Compound	Space group	Case	Theory	Remark	Result	experiment
HfPd3	Pm-3m	-	HSE	-	electronic density of states near the Fermi level (within about 0.2 eV) 0.127 states/eV per atom	-
CrPt2	Cmcm	-	vdW-DF-cx	-	electronic density of states near the Fermi level (within about 0.2 eV) 1.296 states/eV per atom; degree of spin polarisation around EF 63.59 %; largest on-site spin moment 2.647 μ_B	-
NbSn2S4Se2	P3m1	-	LDA	-	electronic density of states near the Fermi level (within about 0.2 eV) 0.361 states/eV per atom	-
Cu2MgY	P6_3/mmc	at 20 GPa	r²SCAN	-	electronic density of states near the Fermi level (within about 0.2 eV) 0.657 states/eV per atom	-
TaPt2	Fd-3m	-	HSE	-	electronic density of states near the Fermi level (within about 0.2 eV) 0.782 states/eV per atom	-
Cu2LiSc2	I4/mmm	-	r2SCAN+rVV10	-	electronic density of states near the Fermi level (within about 0.2 eV) 0.422 states/eV per atom	-
Ni3Sn4	C2/m	-3.6% uniaxial strain along [100], other dimensions held	GGA-PBEsol	doubtful: the average over energy may be far from the value at the Fermi level itself, and can even change the other way	electronic density of states near the Fermi level (within about 0.2 eV) 0.390 states/eV per atom	-
GaLa2Te	Cmcm	-	r2SCAN+D4	-	electronic density of states near the Fermi level (within about 0.2 eV) 0.659 states/eV per atom	-
Ru3Pt	Imm2	+4.5% shear strain between [100] and [010]	vdW-DF-cx	-	electronic density of states near the Fermi level (within about 0.2 eV) 1.075 states/eV per atom; Fermi-surface average of vF 3.817 10⁵ m/s	-
RhPdAs	P-62m	+1% uniaxial strain along [0001]	GGA-PBEsol	-	electronic density of states near the Fermi level (within about 0.2 eV) 0.281 states/eV per atom; strain energy Es 0.452 meV atom⁻¹; uniaxial normal stress (compression negative) 1.173 GPa	-
NiPt	Amm2	+1% uniaxial strain along [001], other dimensions held	r²SCAN	-	electronic density of states near the Fermi level (within about 0.2 eV) 1.050 states/eV per atom; degree of spin polarisation around EF -71.18 %; largest on-site spin moment 0.985 μ_B; strain energy Es 0.887 meV atom⁻¹; uniaxial normal stress (compression negative) 2.709 GPa	unstrained Ni0.5Pt0.5 (alloy, Fm-3m): ordered moment 0.28 μB (for Ni, magnetic diffuse neutron scattering)
CuSb3Zr2	P-4m2	+1% biaxial strain in the (001) plane	LDA	-	electronic density of states near the Fermi level (within about 0.2 eV) 0.529 states/eV per atom; strain energy Es 2.232 meV atom⁻¹; mean in-plane stress (negative in compression) 1.792 GPa	-
1T-SiTe2	P-3m1	+1.2% uniaxial strain along [1-100]	r2SCAN+D4	-	electronic density of states near the Fermi level (within about 0.2 eV) 0.402 states/eV per atom; Fermi-surface average of vF 5.024 10⁵ m/s; strain energy Es 0.616 meV atom⁻¹; uniaxial normal stress (compression negative) 0.637 GPa	-
AlB2	P6/mmm	+3.6% shear strain between [11-20] and [1-100]	LDA	-	electronic density of states near the Fermi level (within about 0.2 eV) 0.121 states/eV per atom; strain energy Es 8.380 meV atom⁻¹; shear stress τ 8.948 GPa	-
ordered Hg0.5Zn0.5S0.25Te0.75	Pmmm	-	GAM	-	electronic density of states near the Fermi level (within about 0.2 eV) 0.377 states/eV per atom	-
Ir2V	Cmcm	-	LDA	-	electronic density of states near the Fermi level (within about 0.2 eV) 0.965 states/eV per atom	-
CeP2Ru2	I4/mmm	-	r²SCAN	-	electronic density of states near the Fermi level (within about 0.2 eV) 0.825 states/eV per atom	-
AsIn3N2	I4/mmm	-	AM05	-	electronic density of states near the Fermi level (within about 0.2 eV) 0.278 states/eV per atom	-
AuNi3	I4/mmm	-	r²SCAN	-	electronic density of states near the Fermi level (within about 0.2 eV) 1.350 states/eV per atom; degree of spin polarisation around EF -76.61 %; largest on-site spin moment 0.729 μ_B	-
B2MoNb	Amm2	-	mBEEF	-	electronic density of states near the Fermi level (within about 0.2 eV) 0.375 states/eV per atom; Fermi-surface average of vF 5.687 10⁵ m/s	-
TaAu5	P4/mmm	-	GGA-PBEsol	-	electronic density of states near the Fermi level (within about 0.2 eV) 0.456 states/eV per atom	-
SrCuO2	Cmcm	at 15 GPa	WC	-	electronic density of states near the Fermi level (within about 0.2 eV) 0.163 states/eV per atom	-
Hf3S3Se2Te	Cm	on the lattice of Mo3S3Se2Te	vdW-DF-cx	-	electronic density of states near the Fermi level (within about 0.2 eV) 0.422 states/eV per atom	-
PbSe4Sn2Zn	P2/m	-	HSE	-	electronic density of states near the Fermi level (within about 0.2 eV) 0.038 states/eV per atom	-
N2SU2	P-3m1	-	GGA-PBEsol	-	electronic density of states near the Fermi level (within about 0.2 eV) 1.644 states/eV per atom; degree of spin polarisation around EF 50.55 %; largest on-site spin moment 0.871 μ_B	ordered moment 1.3 μB (for U, 4.2 K)
Ag2Hf5Ta	P-4m2	-2.4% uniaxial strain along [001]	r2SCAN+SOC	-	electronic density of states near the Fermi level (within about 0.2 eV) 0.900 states/eV per atom	-
HfRu3N4	C2/m	-	r²SCAN	-	electronic density of states near the Fermi level (within about 0.2 eV) 0.593 states/eV per atom	-
MnGa2Al6	P-62m	-2% uniaxial strain along [0001]	GGA-PBEsol	-	electronic density of states near the Fermi level (within about 0.2 eV) 0.315 states/eV per atom; strain energy Es 2.270 meV atom⁻¹; uniaxial normal stress (compression negative) -2.233 GPa	-
palladium metaarsenate	P-31m	-0.5% biaxial strain in the (10-10) plane	r²SCAN	-	electronic density of states near the Fermi level (within about 0.2 eV) 0.439 states/eV per atom; strain energy Es 0.524 meV atom⁻¹; mean in-plane stress (negative in compression) -1.251 GPa	-
Pt2In3	P-3m1	-1% uniaxial strain along [11-20]	vdW-DF	-	electronic density of states near the Fermi level (within about 0.2 eV) 0.259 states/eV per atom	-
AuNaTe2	C2/m	+2% biaxial strain in the (001) plane, other dimensions held	WC	doubtful: it relaxed to a cell whose proportions differ from the given one's by over 8%	electronic density of states near the Fermi level (within about 0.2 eV) 0.241 states/eV per atom; Fermi-surface average of vF 7.113 10⁵ m/s; strain energy Es 5.343 meV atom⁻¹; mean in-plane stress (negative in compression) 1.285 GPa	-
N5Nb4	I4/m	-	r²SCAN	-	electronic density of states near the Fermi level (within about 0.2 eV) 0.200 states/eV per atom	-